First-principles data

Crystal; Symmetry; Case; Functional; Result; measured
Rh6LaGe4; P-6m2, hexagonal; -; r2SCAN meta-GGA; average volume per atom 15.7 A^3/atom; -
hcp Re; P6_3/mmc, hexagonal; no spin; r2SCAN meta-GGA; ΔEf 0.00 eV atom⁻¹; -
U4B3C5; Pmm2, orthorhombic; -; r2SCAN meta-GGA; "mass density 12.11 g/cm³; energy relative to the most stable decomposition products 24 meV atom⁻¹; cohesive energy 6.98 eV atom⁻¹; density of states at the Fermi energy 0.52 per eV per atom"; -
VHgLiO4; P1, triclinic; -; r2SCAN meta-GGA; ΔEf -1.92 eV atom⁻¹; -
ordered Hg0.5Cd0.5O; C2/m, monoclinic; -; r2SCAN+rVV10; bulk elastic modulus 70 GPa; -
CeLi8C; I4/mmm, tetragonal; -; r2SCAN meta-GGA; "mass density 1.70 g/cm³; energy relative to the most stable decomposition products 76 meV atom⁻¹; cohesive energy 2.41 eV atom⁻¹; density of states at the Fermi energy 0.53 per eV per atom"; -
MnBr2; Pnnm, orthorhombic; -; r2SCAN+U+rVV10; calculated band gap 3.39 eV; MnBr2 (P-3m1): band gap 5.1 eV (film, 2 layers, 1.7 K, scanning tunnelling spectroscopy)
PdK2I2Br4; C2/m, monoclinic; -; HSE06 hybrid DFT; calculated Eg (direct) 1.32 eV; -
FeBiO3; Pcca, orthorhombic; -; r2SCAN+U; "maximum atomic magnetic moment μ_max 3.76 μ_B; spontaneous magnetization 0.00 T; ferromagnetic stabilization energy relative to the lowest competing magnetic order -172 meV per magnetic atom"; "FeBiO3 (R3c): saturation magnetisation 0.0146 T (nanostructure, 300 K, weak ferromagnetism, nanocrystalline film, from hysteresis loop); FeBiO3 (perovskite, R3c): ordered moment 3.7 μB (for Fe, neutron diffraction)"
AlBe2Ni5; P4/mmm, tetragonal; -; r2SCAN meta-GGA; "maximum atomic magnetic moment μ_max 0.15 μ_B; spontaneous magnetization 0.06 T; magnitude of the spin polarization at the Fermi level 54 %; ferromagnetic stabilization energy relative to the lowest competing magnetic order 1 meV per magnetic atom"; -
TiAgRbF6; P312, trigonal; -; r2SCAN meta-GGA; "mass density 3.50 g/cm³; energy relative to the most stable decomposition products 33 meV atom⁻¹; cohesive energy 4.55 eV atom⁻¹"; -
Mn4Si; R-3m, rhombohedral; -; r2SCAN meta-GGA; "mass density 6.12 g/cm³; cohesive energy 3.52 eV atom⁻¹; density of states at the Fermi energy 0.679 per eV per atom"; -
CdBiO2I; P4/nmm, tetragonal; -; r2SCAN+rVV10; calculated band gap 0.00 eV; CdBiO2I (alloy, I4/mmm): band gap 2.52 eV (nanostructure, optical absorption edge)
Rh4Ta3Sc; P4/mmm, tetragonal; -; DFT (PBE); "mass density 12.86 g/cm³; cohesive energy 6.94 eV atom⁻¹; density of states at the Fermi energy 0.74 per eV per atom"; -
NiCs2Se4; C2/m, monoclinic; -; r2SCAN meta-GGA; high-frequency dielectric constant ε∞ (r2SCAN) 8.46; -
CuCoO5As; C2/c, monoclinic; -; r2SCAN+U; average volume per atom 11.6 A^3/atom; -
K2NaS3; Amm2; -; r2SCAN+rVV10; "mass density 2.01 g/cm³; energy relative to the most stable decomposition products 30 meV atom⁻¹; cohesive energy 3.10 eV atom⁻¹"; -
ZnBeB2O5; P-1; -; r2SCAN+rVV10; calculated Eg (direct) 4.94 eV; -
Y2VO8P; I-4m2, tetragonal; -; r2SCAN+U; "shear modulus of elasticity 57 GPa; Young's modulus of elasticity 150 GPa"; -
CsAsF6; R-3, rhombohedral; -; an optimally tuned hybrid (PBE-based, with a spin-orbit correction); calculated direct–fundamental bandgap difference (optimally tuned hybrid functional) 0.18 eV; -
V2O5; Cmm2; -; r2SCAN meta-GGA; "mass density 3.45 g/cm³; energy relative to the most stable decomposition products 35 meV atom⁻¹; cohesive energy 5.80 eV atom⁻¹"; "V2O5 (Pmmn): cohesive energy 5.68 eV per atom (atomization enthalpy at 298 K, from measured heats, thermochemical cycle); V2O5 (orthorhombic, Pmmn): density 3.35 g/cm³ (theoretical density)"
chalcopyrite GaAgSe2; -; -; r2SCAN meta-GGA; average volume per atom 24.9 A^3/atom; volume 24.26 Å³/atom (diffraction)
AuCdRbS2; Pcca, orthorhombic; -; DFT (PBE); average volume per atom 29.1 A^3/atom; volume 27.03 Å³/atom (diffraction)
WMnK2O6; Fm-3m, cubic; -; r2SCAN meta-GGA; "mass density 6.06 g/cm³; cohesive energy 5.16 eV atom⁻¹"; -
Ag5SbTe4; Cmc21; -; r2SCAN+rVV10; ΔEf -0.06 eV atom⁻¹; -
NaBH4; Ama2; -; DFT (PBE); average volume per atom 10.8 A^3/atom; -
CoMn3Ba2As4; C2/m, monoclinic; -; r2SCAN meta-GGA; average volume per atom 22.7 A^3/atom; -
PtCo5; P-62m, hexagonal; -; r2SCAN meta-GGA; total magnetic moment per atom 1.59 μB per atom; -
GaNi4Ge; Pmn2_1, orthorhombic; -; r2SCAN meta-GGA; ΔEf -0.30 eV atom⁻¹; -
Rh2PtO4; P2_1/c, monoclinic; -; r2SCAN meta-GGA; calculated Eg (direct) 0.74 eV; -
ScTiBe4; P-3m1; -; r2SCAN meta-GGA; "shear modulus of elasticity 91 GPa; Young's modulus of elasticity 212 GPa"; -
Ca5Ni2O8; Immm; -; r2SCAN+U; mass density 3.82 g/cm³; -